DFT results

formula, symmetry, case, functional, remark, result, measured
HfTa3P4, Pm-3m, -, r2SCAN-L, doubtful, N(E) within ~0.2 eV of E_F 0.724 states/eV per atom, -
cubic FeIr7, "Fm-3m, #225", -, optB86b-vdW, not the ground state, N(E) within ~0.2 eV of E_F 1.081 states/eV per atom; spin polarization near the Fermi level 27.53 %; maximum local spin moment 2.738 μ_B, -
trigonal Rh2In2Sn, "P-3m1, #164", under biaxial strain of -1.5% in the (0001) plane, optB86b-vdW, -, N(E) within ~0.2 eV of E_F 0.432 states/eV per atom; energy relative to the unstrained structure 6.268 meV per atom; direction-averaged in-plane stress σ_ip (positive for tension) -3.386 GPa, -
NiAs-type beryllium telluride, "P6_3/mmc, #194", -, MGGAC, -, N(E) within ~0.2 eV of E_F 0.086 states/eV per atom, -
rhombohedral SnGe2C, "R3m, #160", under biaxial strain of -1% in the (0001) plane, v2-sregTM, -, N(E) within ~0.2 eV of E_F 0.064 states/eV per atom, -
Hf2TiMnAl3, P6mm, "+2% uniaxial strain along [11-20], other dimensions held", r2SCAN+rVV10, doubtful, N(E) within ~0.2 eV of E_F 0.460 states/eV per atom; spin polarization near the Fermi level 37.44 %; maximum local spin moment 3.435 μ_B; energy relative to the unstrained structure 4.030 meV per atom; uniaxial stress σ (positive in tension) 3.743 GPa, -
rhombohedral Lu2TeS, "R3m, #160", -, WC, "doubtful: the average over energy may be far from the value at the Fermi level itself, and can even change the other way", N(E) within ~0.2 eV of E_F 0.152 states/eV per atom, -
AlCu, P6/mmm, -1.2% uniaxial strain along [1-100], DFT (PBEsol), -, N(E) within ~0.2 eV of E_F 0.305 states/eV per atom; energy relative to the unstrained structure 0.773 meV per atom; uniaxial stress σ (positive in tension) -1.437 GPa, -
Ir2CuTa, Fm-3m, -, r2SCAN+D3(BJ), -, N(E) within ~0.2 eV of E_F 0.177 states/eV per atom; average band velocity magnitude at E_F 4.452 10⁵ m/s, -
tetragonal ZrTa2Si2, "P4/mbm, #127", -, vdW-DF-cx, -, N(E) within ~0.2 eV of E_F 0.245 states/eV per atom, -
NbNiAs, P-62m, on the lattice of MoNiAs, DFT (PBEsol), -, N(E) within ~0.2 eV of E_F 0.566 states/eV per atom, -
monoclinic HfSnS2Se2, "Cm, #8", -4.5% axial strain along [001] at fixed cross-section, r2SCAN+D3(BJ), -, N(E) within ~0.2 eV of E_F 0.067 states/eV per atom; energy relative to the unstrained structure 17.91 meV per atom; uniaxial stress σ (positive in tension) -5.389 GPa, -
CaNiZnAl2, I4mm, -, r2SCAN meta-GGA, -, N(E) within ~0.2 eV of E_F 0.536 states/eV per atom; Hill shear modulus 34.50 GPa; Young's modulus E in the Hill approximation 90.07 GPa; C11 110.2 GPa; C12 52.04 GPa; C13 64.15 GPa, -
rhombohedral Sc2Pt3Al, "R-3m, #166", -, r2SCAN+D3(BJ), -, N(E) within ~0.2 eV of E_F 0.454 states/eV per atom, -
TaRh2B4, Immm, "+1.5% uniaxial strain along [001], other dimensions held", HISS, -, N(E) within ~0.2 eV of E_F 0.167 states/eV per atom; energy relative to the unstrained structure 4.061 meV per atom; uniaxial stress σ (positive in tension) 9.187 GPa, -
cubic MgGa3, "Pm-3m, #221", -, SCAN, -, N(E) within ~0.2 eV of E_F 0.326 states/eV per atom, -
cubic Sc3InO, "Pm-3m, #221", -, DFT (PBEsol), -, N(E) within ~0.2 eV of E_F 0.636 states/eV per atom; Hill shear modulus 70.10 GPa; Young's modulus E in the Hill approximation 172.9 GPa; C11 197.1 GPa; C12 63.62 GPa; C44 72.43 GPa, -
tetragonal WIr2Ni, "P4/mmm, #123", -, r2SCAN+rVV10, -, N(E) within ~0.2 eV of E_F 0.923 states/eV per atom; average band velocity magnitude at E_F 3.010 10⁵ m/s, -
MgSn4Se5, R-3m, +0.5% biaxial strain in the (0001) plane, DFT (PBEsol), -, N(E) within ~0.2 eV of E_F 0.030 states/eV per atom; energy relative to the unstrained structure 0.268 meV per atom; direction-averaged in-plane stress σ_ip (positive for tension) 0.381 GPa, -
rhombohedral Ca2Mg3Cu, "R-3m, #166", -, OFR2, -, N(E) within ~0.2 eV of E_F 0.675 states/eV per atom, -
cubic perovskite strontium ferrate(IV), -, -, SOGGA, -, N(E) within ~0.2 eV of E_F 0.223 states/eV per atom; spin polarization near the Fermi level -29.80 %; maximum local spin moment 2.783 μ_B, "ordered moment 2.7 μB (cubic perovskite, for Fe, spiral order, near-stoichiometric oxygen)"
HfNb2TaC4, Pmm2, -, r2SCAN meta-GGA, -, N(E) within ~0.2 eV of E_F 0.311 states/eV per atom, -
hexagonal MoSiC2, "P6_3mc, #186", -, SCAN, -, N(E) within ~0.2 eV of E_F 0.314 states/eV per atom, -
tetragonal La2Fe2O3S2, "I4/mmm, #139", -, r2SCAN meta-GGA, -, N(E) within ~0.2 eV of E_F 0.252 states/eV per atom; spin polarization near the Fermi level -99.80 %; maximum local spin moment 3.437 μ_B, "ordered moment 3.3 μB (anti-Sr2MnO2Mn2Sb2 type, tetragonal, for Fe, 1.8 K, neutron powder diffraction)"
rhombohedral InAl4N2Sb3, "R3m, #160", -, HSE06 hybrid DFT, doubtful, N(E) within ~0.2 eV of E_F 0.136 states/eV per atom, -
trigonal Y2Pt3PdSi2, "P3m1, #156", -, TPSS, -, N(E) within ~0.2 eV of E_F 0.435 states/eV per atom, -
rhombohedral VFeF6, "R-3, #148", +2% biaxial (0001) strain at constant perpendicular cell length, optB88-vdW, -, N(E) within ~0.2 eV of E_F 0.587 states/eV per atom; spin polarization near the Fermi level -100 %; maximum local spin moment 3.855 μ_B, -
ScHfC2, P63/mmc, -, HISS, -, N(E) within ~0.2 eV of E_F 0.301 states/eV per atom, -
manganese aluminium boride MAB phase, -, under biaxial strain of +3% in the (001) plane, PBEsol+SOC, -, N(E) within ~0.2 eV of E_F 0.574 states/eV per atom; maximum local spin moment 0.570 μ_B; maximum absolute m_orb over all atomic sites 0.004 μ_B, "unstrained Mn2AlB2 (Cmmm): ordered moment 0.71 μB (for Mn, at 1.6 K, by neutron diffraction)"
tetragonal ZrAuGe2, "P4/nmm, #129", -, DFT (PBEsol), -, N(E) within ~0.2 eV of E_F 0.418 states/eV per atom; Hill shear modulus 59.17 GPa; Young's modulus E in the Hill approximation 154.1 GPa; C11 194.3 GPa; C12 115.8 GPa; C13 93.15 GPa, -
Cu2As, Fm-3m, -, MS1, -, N(E) within ~0.2 eV of E_F 0.369 states/eV per atom; average band velocity magnitude at E_F 8.440 10⁵ m/s, -
tetragonal YRu2SiP, "I4mm, #107", -, TM, -, N(E) within ~0.2 eV of E_F 0.339 states/eV per atom, -